Within DFT-PBEsol, TeO2 in P212121 is found to have a calculated smallest direct gap of 3.022 eV. In the lab, TeO2 (alpha-TeO2 (paratellurite), P41212) shows a smallest direct gap of 3.79 eV (powder, diffuse reflectance spectroscopy).